Computed values

crystal & space group & case & observed & method & remark & average volume per atom [Å³/atom] \\
\hline
Al2Cu4Ir & R-3m & - & - & DFT (PBEsol) & - & 12.9 \\
NbAlLu2O7 & Cm & - & - & LAK & - & 14.5 \\
CoTa2 & I4/mcm & under biaxial strain of -1% in the (110) plane & unstrained CoTa2 (I4/mcm): volume 15.49 Å³/atom (diffraction) & EAM (force field) & - & 15.6 \\
RhNiSi3Ge & P21/m & - & - & PET-OMat-S (machine-learned potential) & - & 14.9 \\
Ni2Fe2Mn3 & Imm2 & under 5 GPa pressure & - & DFT (PBEsol) & doubtful & 10.3 \\
Pb2Ir & Fm-3m & - & - & DFT (PBEsol) & - & 23.7 \\
Pb2Ca2SbBiSe & I4mm & - & - & DFT (PBEsol) & - & 32.7 \\
IrCuCoTi & F-43m & - & - & DFT (PBEsol) & - & 12.8 \\
Co2Pt & Cmcm & -1.2% uniaxial strain along [100] & - & DFT (PBEsol) & - & 12.0 \\
Na2ZnGeTe4 & I-4 & - & - & hybrid DFT (HSE06) & - & 34.1 \\
elemental tantalum (Ta) & Pm-3n & - & Ta (P-421m): volume 18.41 Å³/atom (diffraction) & EAM (force field) & - & 18.5 \\
VAg2LiS3Se & Cm & - & - & DFT (r2SCAN) & - & 27.0 \\